PBEsol gives YbRbS2 (No. 194) an a of 3.943 Å, a c-axis lattice parameter of 15.10 Å, a crystal density of 5.272 g cm⁻³ and a mean NN distance of 2.836 Å.

PET-OMat-S+D3(BJ) (machine-learned potential) predicts that SbAlI6 (No. 12) has a V/N of 41 Å^3/atom. Experimentally, it has a volume of 43.04 Å³/atom (diffraction).

r²SCAN predicts that Mg2HgSSe2 (Cmc21) has a K0 of 53 GPa.

HSE06@PBE gives GeC (P3m1) a theoretical energy gap of 2.7 eV.